Computed values

| Compound | Space group | System | Theory | Remark | Result | lab value |
|---|---|---|---|---|---|---|
| Sr4Ti3Nb2O15 | R-3m | - | r2SCAN meta-GGA | - | calculated hydrostatic band-gap deformation potential (∂E_g/∂ ln V) -2.20 eV; band gap pressure coefficient 11.4 meV per GPa; calculated derivative of the smallest direct bandgap with respect to ln V -2.25 eV | - |
| Ti36N | No. 164 | without spin polarization | r2SCAN meta-GGA | - | V/N 16.9 Å3/atom | - |
| Be2CuRu | No. 123 | - | r2SCAN meta-GGA | - | rms electron velocity at the Fermi level 6.79 10⁵ m/s; plasma frequency along the a axis 6.35 eV; intraband plasma frequency for b-axis polarisation 6.35 eV; ħω_p,c 4.84 eV | - |
| BiPb2AsTe2 | No. 15 | - | r2SCAN+rVV10 | - | V/N 31.3 Å3/atom | - |
| ordered Hf0.5Ti1.5N | No. 38 | - | DFT (PBEsol) | - | bulk elastic modulus 213 GPa | - |
| La2IrPd3Ge4 | P-4m2 | (102) surface | r2SCAN meta-GGA | - | surface energy per unit area 1.06 J/m^2 | - |
| Cu16LuGd15O48 | No. 146 | - | HSE06 hybrid DFT | - | volumetric mass density 8.27 g/cm³; signed distance to the hull of all other phases (positive above) 127 meV/atom | - |
| SnZrO4 | No. 13 | - | HSE06 hybrid DFT | - | calculated band-gap energy 5.29 eV | - |
| zircon-type dysprosium vanadate | - | - | HSE06 hybrid DFT | 4f levels left out | calculated band-gap energy 4.49 eV | band gap = 3.72 eV (powder, diffuse reflectance) |
| AlBeLa3S7 | No. 173 | (10-10) surface | r2SCAN meta-GGA | - | surface energy per unit area 0.70 J/m^2 | - |
| La7TeBr12 | R-3 | - | r2SCAN+rVV10 | - | total magnetic moment per atom 0.00 μB per atom | - |
| AlZn2LiSe4 | No. 121 | - | r2SCAN meta-GGA | - | V/N 22.8 Å3/atom | - |
| AgGe2Te3 | P-1 | - | r2SCAN+rVV10 | - | heat of formation 0.01 eV/atom | - |
| LaNi4O12As3 | No. 1 | - | r2SCAN meta-GGA | - | V/N 12.2 Å3/atom | - |
| Pt5Ni7 | No. 3 | (13-1) surface | r2SCAN meta-GGA | on the second side of (13−1), with the saddle 0.64 eV below the gas | ΔE‡_diss from H2S(g) (r²SCAN) 0.00 eV | - |
| ordered CdGeAs0.5P1.5 | No. 5 | - | DD-RSH-CAM with spin-orbit coupling | - | calculated DD-RSH-CAM direct–fundamental gap difference E_g,dir − E_g 0.00 eV | - |
| Hf2RbBr9 | No. 13 | - | GW (G0W0 from r2SCAN) | - | calculated band-gap energy 5.36 eV | - |
| HfAu2 | I4/mmm | - | DFT (PBEsol) | - | heat of formation -0.61 eV/atom | - |
| Cr3C2 (chrome carbide) | No. 63 | - | r2SCAN+rVV10 | - | calculated band-gap energy 0.00 eV | Cr3C2 (Pnma): band gap = 0 eV (metallic, no gap) |
| Al5Ni3Hf2 | No. 36 | (100) surface, without spin polarization | r2SCAN meta-GGA | - | work function Φ 4.62 eV | - |
| ordered Ga0.875Al0.125P | No. 216 | Mg_Al defect | a hydrogen-like model (on r2SCAN's band mass) | a hydrogen-like estimate | acceptor level above the VBM 0.07 eV; depth ΔE of the deepest defect level from the closer of E_c and E_v 0.07 eV | - |
| Mo7Sc16TeO48 | No. 69 | - | r2SCANh | - | total magnetic moment per atom 0.00 μB per atom | - |
| ilmenite-type lithium metaarsenate | No. 148 | (0001) surface | r2SCAN meta-GGA | - | E_vac − E_VBM 6.74 eV | - |
| ZnCoSb2 | No. 164 | (11-20) surface, without spin polarization | r2SCAN meta-GGA | - | work function Φ 4.60 eV | - |